Computed values

Q: What does r2SCAN+SOC give for Rh2LaBaGe2 in P4mm?
A: The volume is 24.3 A^3/atom.

Q: What does DFT (r2SCAN) give for AlScN2 in P4/mmm ((001) plane strained biaxially by +2.4%)?
A: The volume is 10.4 A^3/atom.

Q: What does r2SCAN+rVV10 give for InVSbF6 in P3 ((0001) plane strained biaxially by -1%)?
A: The volume is 16.2 A^3/atom.

Experiment gives CdGa2Se4 (I-4) a volume of 25.28 Å³/atom (diffraction).
Q: What does PBEsol+D3(BJ) give for cadmium gallium selenide in P-42m?
A: The volume is 24.3 A^3/atom.

Task: estimate the DFT (r2SCAN) result for MnAuCaSi2 in I-4m2.
Answer: volume 18.3 A^3/atom

Task: estimate the DFT (r2SCAN) result for FeNb5 in P4/mmm.
Answer: volume 17.0 A^3/atom

Task: estimate the AM05 result for Cs2Pb2Cl5Br in Amm2.
Answer: volume 36.7 A^3/atom

Q: What does PET-MAD-S 1.6 (machine-learned potential) give for ScLaRb2S4 in P-3m1?
A: The volume is 27.5 A^3/atom.

Task: estimate the HISS result for W4Ta in R-3m ((11-20) plane strained biaxially by -1%).
Answer: volume 15.9 A^3/atom

Q: What does hybrid DFT (HSE06) give for AlCuMg6 in Amm2?
A: The volume is 20.0 A^3/atom.

Q: What does MACE-MPA-0 (machine-learned potential) give for Co6Ti4ScLu in I4/mmm?
A: The volume is 14.2 A^3/atom.

Task: estimate the GAM result for Au2As in Fm-3m.
Answer: volume 22.0 A^3/atom

In the lab, SrCrF6 (R-3m) shows a volume of 12.52 Å³/atom (diffraction).
Q: What does r2SCAN+rVV10 give for SrCrF6 in R-3?
A: The volume is 14.1 A^3/atom.

Q: What does r2SCAN+D4 give for BiIn4Sb2Se in I-42m ((100) plane strained biaxially by +2%)?
A: The volume is 35.9 A^3/atom.

Q: What does SCAN+rVV10 give for MoW3 in Immm (-2% biaxial strain in the (010) plane)?
A: The volume is 15.2 A^3/atom.

Q: What does DFT (r2SCAN) give for Au3K2CsBr6 in C2/m?
A: The volume is 48.2 A^3/atom.